Calculated properties

formula; symmetry; system; measured; theory; remark; result
Zintl phase TlNa; -; +1% biaxial strain in the (110) plane; unstrained TlNa (Fd-3m): volume 26.19 Å³/atom (diffraction); PET-MAD-S 1.6 (machine-learned potential); -; mean atomic volume 26.7 Å³/atom
Sb2Te3; R-3m, no. 166; at 8 GPa; -; PBE+D3(BJ); -; dilatation ΔV/V -12.68 %
NiCoSi2; Pmn21, no. 31; +2% biaxial strain in the (001) plane, other dimensions held; -; DFT (PBE); -; electronic DOS in a window of about ±0.2 eV centered on the Fermi energy 0.349 states/eV per atom
NbAlO4; Cmmm, no. 65; +3% uniaxial strain along [001]; -; DFT-LDA; -; "first-shell Nb bond distance (max.) 1.990 Å; avg. transverse strain εT -0.945 %"
MgCd2ZnSe4; Amm2; -3.6% uniaxial strain along [100]; -; PET-OMAD-S+D3(BJ) (machine-learned potential); -; mean atomic volume 25.0 Å³/atom
ordered Hf0.5Ti0.5WO4; Cmm2, no. 35; -; -; revPBE; -; ΔEf -2.37 eV atom⁻¹
ordered CuTlS0.5Se1.5; C2, no. 5; -; -; DFT-LDA; -; ΔEf -0.23 eV atom⁻¹
thortveitite-type Er2Si2O7; -; -; -; CHGNet 0.3.0 (machine-learned potential); -; bulk modulus B0 136 GPa
Ni3P; P63/mmc; -; Ni3P (I-4): volume 10.98 Å³/atom (diffraction); SevenNet-l3i5 (machine-learned potential); -; mean atomic volume 10.5 Å³/atom
ordered Si0.75Ge0.25O2; Pmmm, no. 47; +0.5% uniaxial strain along [100]; -; DFT (PBEsol); -; calculated Eg (direct) 3.841 eV
ZrMnO3; R-3, no. 148; -; -; HSE03; -; net magnetic moment μ 0.00 μ_B/atom
NiO; Fm-3m; +1.5% biaxial strain in the (001) plane; unstrained NiO (Fm-3m): ordered moment 2 μB (for Ni, bulk); TPSS; not the ground state; "electronic DOS in a window of about ±0.2 eV centered on the Fermi energy 0.251 states/eV per atom; Fermi-surface average of vF 2.529 10⁵ m/s; spin polarization near EF 14.01 %; maximum spin magnetic moment on a single atom 1.605 μB"
Y2Sc2InN5; R3m; -; -; PET-OMAD-S (machine-learned potential); -; ΔEf -1.52 eV atom⁻¹
VInSrO4; Pnma, no. 62; -; -; PBE+U; -; "unit cell dimension a 9.712 Å; unit-cell edge length b 3.240 Å; c-axis length 11.40 Å"
Al2Ti4CN; P-3m1, no. 164; -2.4% biaxial strain in the (10-10) plane; -; PET-OMAD-S (machine-learned potential); -; mean atomic volume 12.8 Å³/atom
ScGaO3; R32; on the lattice of InGaO3; -; DFT (PBEsol); -; "avg. NN distance rNN 2.029 Å; ⟨dNN⟩ (Sc site, 6-fold coordination) 2.140 Å"